PBE gives Ba2NbSnO6 (#123) (-2.25% (001) biaxial strain, out-of-plane dimension fixed) an electronic DOS in a window of about ±0.2 eV centered on the Fermi energy of 0.318 states/eV per atom.

PBE predicts that RuNiGe4 (#166) has a density of 7.516 g/cc, an average nearest-neighbor distance of 2.503 Å, a lattice parameter along the a axis of 4.112 Å, a cell parameter along the c axis of 20.38 Å and an avg. NN distance at the Ge site (10 neighbors) of 2.763 Å.

PBE gives TaTiCo6Al4 (#25) ((001)-plane biaxial strain: -1.5%) a longest Ta bond length in the first coordination shell of 2.557 Å and a perpendicular strain ε_⊥ along the (001) normal of 1.499 %.

PW91 predicts that Ag2TaNbO6 (#146) (remark: doubtful: it includes the strain energy of another functional's geometry) has an E_f of -1.95 eV/atom.

RPBE predicts that In2GaAsSb2 (#156) (remark: without LO-TO splitting) has a highest Γ-point phonon frequency of 195 cm-1.

optB88-vdW gives a sheet of NbSe2 (+0.5% uniaxial strain in its plane, at right angles to a shortest lattice vector) (remark: without LO-TO splitting) a highest Γ-point phonon frequency of 282 cm-1.

PBEsol gives HfCoNiSi2 (F222) (F222 order) a density of 8.941 g/cc, an average nearest-neighbor distance of 2.344 Å, a lattice parameter along the a axis of 5.206 Å, a unit cell dimension b of 9.621 Å and a cell parameter along the c axis of 15.67 Å.

PET-MAD-S 1.6 (machine-learned potential) gives GeSi3C4 (Amm2) an E_f of -0.16 eV/atom.

PBE+D3 gives Na5PH2 (#123) an average electron effective mass of 0.37 m₀.

SevenNet-0+D3(BJ) (machine-learned potential) gives MoSeTe (#187) a minimum optical phonon frequency ω_min at the Γ point (imaginary modes negative) of 16.93 cm-1.

SCAN gives tetragonal perovskite KNbO3 an E_f of -2.73 eV/atom. When KNbO3 (orthorhombic perovskite, Amm2) is measured, the formation enthalpy is -1336 kJ/mol (powder, 298 K, oxide melt solution calorimetry with thermochemical cycle).

vdW-DF2 gives TiPI (#156) (remark: without LO-TO splitting) a highest Γ-point phonon frequency of 312 cm-1.